First-principles data

| Compound | Symmetry | System | Functional | Result | experimental value |
|---|---|---|---|---|---|
| CdHgTe2 | Pmc21 | - | DFT-PBEsol | volume 34.5 A^3/atom | - |
| tetragonal Si | P4₃2₁2, no. 96 | - | DFT-r2SCAN | volume 18.3 A^3/atom | Si (Fd-3m): volume = 20.02 Å³/atom (298 K, diffraction) |
| HfZr3O8 | Pmm2 | neutral Hf-on-Zr antisite (site 1 of 2), 24-atom cell, from the pure elements | SevenNet-0 (machine-learned potential) | defect formation energy -0.60 eV | - |
| rhombohedral MgO₆Zn₅ | R3, no. 146 | - | DFT-PBEsol | length of lattice vector a 5.616 Å; cell parameter along the c axis 15.63 Å | - |
| monoclinic NiPS₃ | C2/m, no. 12 | neutral Cᵢ center, 30-atom supercell | DFT (LDA) | computed energy gap between occupied and unoccupied states 0.000 eV | - |
| monoclinic ordered PtGe₀.₂₅Si₀.₇₅ | Pm, no. 6 | Cu_Pt center (site 3 of 4), 1 out of 16 | PET-OMat-S (machine-learned potential) | substitution energy E_sub 1.24 eV | - |
| tetragonal Ag₃CuLi₄S₄ | I4̄2m, no. 121 | - | DFT-r2SCAN | electron effective mass 0.11 m0 | - |
| rock salt ClK | - | - | DFT-PBE | length of lattice vector a 6.352 Å; theoretical density 1.932 g/cm³; ⟨dNN⟩ 3.176 Å; shortest nearest-neighbor distance 3.176 Å | a = 6.29 Å (300 K), density = 1984 kg/m³ (sylvine) |